DFT results

* Tl$_4$BaI$_6$ (P4/mmm, tetragonal): G0W0 with spin-orbit coupling calculated energy gap 2.67 eV
* Ca$_2$CuH$_6$ (I4/mmm, tetragonal): PBEsol with the coupling to phonons γ 3.22 mJ/(mol K²)
* AgPb3SbTe5 (R3m): r2SCAN+rVV10 total magnetic moment per atom 0.00 μ_B/atom
* Ca2Y3As3 (I4/mmm): r2SCAN mean atomic volume 30.0 Å3/atom
* WC-type hafnium monosulfide: r2SCAN plasmonic quality factor −ε$_1$/ε$_2$ at 633 nm 0.00, power reflection coefficient at 633 nm 51 %, light transmittance τ$_v$ of a layer of thickness 10 nm under daylight illumination 23 %, reflectance contrast between polarisations at 633 nm 5 points, mean interband contribution to Im ε between 800 and 2500 nm 14.4, ⟨σ$_{abs}$⟩/V over the 700–1350 nm band for a small sphere in H₂O 2.9 μm² per μm³
* Y$_6$Cu$_3$I$_{25}$ (Cm, monoclinic): r2SCAN+rVV10 total magnetic moment per atom 0.00 μ_B/atom
* AgSbI$_4$ (P2/c, monoclinic): r2SCAN+rVV10 mean atomic volume 37.5 Å3/atom
* La2MgGeO6 (Fm-3m): r2SCAN mass density 6.76 g/cm^3, ΔE vs. competing phases 29 meV/atom, atomisation energy per atom 6.14 eV atom⁻¹
* Pt$_2$InSb (Pmma, orthorhombic): r2SCAN mean atomic volume 20.4 Å3/atom
* brannerite-type zinc metavanadate: r2SCAN+rVV10 maximum zone-center phonon frequency without the nonanalytic correction 936 cm-1, Raman shift of the strongest line from 700 to 1400 cm⁻¹ 936 cm-1, dS/dΩ of the strongest Raman line within 700–1400 cm⁻¹ 2255.6 10⁻⁹ per cm and steradian, differential Raman cross-section per unit volume summed over all non-LO lines between 700 and 1400 cm⁻¹ 3219.7 10⁻⁹ per cm and steradian, area of the dominant Raman band in the 700–1400 cm⁻¹ window normalised to the whole-spectrum area 31 % [measured: highest zone-centre phonon 914 cm⁻¹ (powder, Raman)]
* CsTl$_3$I$_4$ (R$\bar{3}$m, rhombohedral): r2SCAN mean atomic volume 47.2 Å3/atom
* Nd2Ni3As4 (C222): r2SCAN mass density 7.87 g/cm^3, ΔE vs. competing phases 11 meV/atom, DOS(E$_F$) 0.40 per eV per atom
* TlBa$_2$TeO$_6$ (I4/m, tetragonal): r2SCAN mass density 7.41 g/cm^3, ΔE vs. competing phases 14 meV/atom, atomisation energy per atom 4.53 eV atom⁻¹, DOS(E$_F$) 0.12 per eV per atom
* AgZnScS$_3$ (R3m, rhombohedral): HSE06 calculated smallest direct band-gap energy E$_g$,dir 2.58 eV
* Fe2P (P-62m): PBE mean atomic volume 11.1 Å3/atom [measured: volume 10.77 Å³/atom (diffraction)]
* Sr$_3$Tl$_5$ (Cmcm, orthorhombic): r2SCAN formation energy -0.44 eV atom⁻¹
* bismuth niobate (C2/c, monoclinic): r2SCAN+rVV10 mass density 7.78 g/cm^3, atomisation energy per atom 5.80 eV atom⁻¹ [measured: BiNbO4 (phase not stated): density 7.297 g/cm³ (from XRD lattice parameters)]
* KSnCl3 (R3c): r2SCAN shear modulus μ 2.4 GPa, elastic modulus 6.4 GPa
* BaLa$_3$Bi$_4$ (Pm$\bar{3}$m, cubic): isotropic Eliashberg theory in PBEsol superconducting critical temperature T$_c$ from the isotropic Eliashberg equations 0.0 K
* Ag$_2$PbBr$_4$ (I4/mmm, tetragonal): r2SCAN mean atomic volume 29.1 Å3/atom
* SrCd$_3$O$_4$ (Cmmm, orthorhombic): r2SCAN mean atomic volume 13.9 Å3/atom
* GaNbCl6 (R-3): r2SCAN+D4 mean atomic volume 27.3 Å3/atom
* PbMg(CO$_3$)$_2$ (R32, rhombohedral): r2SCAN mass density 4.99 g/cm^3, ΔE vs. competing phases 26 meV/atom, atomisation energy per atom 5.51 eV atom⁻¹
* BaYNi$_4$P$_4$ (P4/mmm, tetragonal): r2SCAN mass density 6.02 g/cm^3, ΔE vs. competing phases 21 meV/atom, atomisation energy per atom 4.82 eV atom⁻¹, DOS(E$_F$) 0.52 per eV per atom